Calculated properties

crystal, space group, system, measured, theory, remark, V/N [Å^3/atom]
Mg4Sc6HfZr, I4/mmm, -1% equibiaxial strain in (001), -, HSE06, -, 24
Mo2ReS4Se2, Cm, -0.75% biaxial strain in the (001) plane, -, rev-vdW-DF2, -, 18
HgZn4S2Te3, Cm, -, -, HSE06, -, 26
V5Pt3, P-4m2, -, -, PET-MAD-S 1.6 (machine-learned potential), -, 14
Sc3CoPt2, P4/mmm, +0.75% equibiaxial strain in (001), -, GGA-PBEsol, -, 17
Si3NbO8, Cmmm, -, -, r²SCAN, doubtful: it relaxed to a cell whose proportions differ from the given one's by over 8%, 9
Nb6Pt7, R-3m, -, -, GGA-PBEsol, -, 16
CdInGaGeN4, I-4, under uniaxial strain of -1% in the [100] direction, -, GGA-PBEsol, -, 13
PdRu8, I4/mmm, -, -, MACE-MPA-0 (machine-learned potential), -, 14
HfTiCSi, Pm, +3% biaxial strain in the (100) plane, -, PET-OMAD-S (machine-learned potential), -, 14
RbKNaSb, P63mc, -, -, LDA, -, 36
Pb2SiC, R3m, -, -, WC, -, 22
Hf8Si, I4/mmm, -, -, r²SCAN+SOC, -, 21
ditantalum boride, I4/mcm, under uniaxial strain of -1.5% in the [100] direction, unstrained Ta2B (I4/mcm): volume = 13.56 Å³/atom (diffraction), GGA-PBEsol, -, 13
MgPdAu6, I4/mmm, -1.6% biaxial strain in the (001) plane, -, GGA-PBEsol, -, 16
Ti3S3Se2Te, P3m1, -, -, rev-vdW-DF2, -, 21
MoPO4, Cmcm, at 15 GPa, -, MACE-MPA-0 (machine-learned potential), not the ground state, 11
Cs2SnPbSe6, P1, +1% biaxial strain in the (001) plane, -, HSE06, doubtful: it relaxed to a cell whose proportions differ from the given one's by over 8%, 38
Ba2Al2P2O, I4/mmm, -, -, BLYP, -, 25
NbV4Ir, F-43m, -, -, GGA-PBEsol, -, 14
MnCu2Zn, P4/mmm, -, -, MACE-MPA-0 (machine-learned potential), doubtful: it relaxed to a cell whose proportions differ from the given one's by over 8%, 13
SrPbGe2O6, Fm-3m, under uniaxial strain of +0.75% in the [111] direction, -, vdW-DF3-opt2, -, 11
Si4Se5S, C2/m, -, -, GGA-PBEsol, -, 20
NbAl6, C2/m, +1.6% uniaxial strain along [001], -, HSE06, -, 17
lutetium pyrosilicate, C2/m, -, "volume = 12.51 Å³/atom (293 K, diffraction)", r²SCAN, -, 13
FeRhPd2, P4/mmm, -, -, r²SCAN, -, 14
IrCo3Ag, R3m, -, -, r²SCAN, doubtful, 13
CdHg3MgSe5, R3m, under 1.5 GPa, -, PBEsol+D3(BJ), -, 27
Tl3ClBr2, P-3m1, -, -, SCAN+rVV10, -, 35
La2CoGa8, P4/mmm, -, -, MACE-MPA-0 (machine-learned potential), -, 20
C6H14Se5, C2, under 3 GPa, -, PET-MAD-S 1.6+D3(BJ) (machine-learned potential), -, 11
CH3Cl, P21/c, under 4 GPa, -, r²SCAN+D3(BJ), -, 9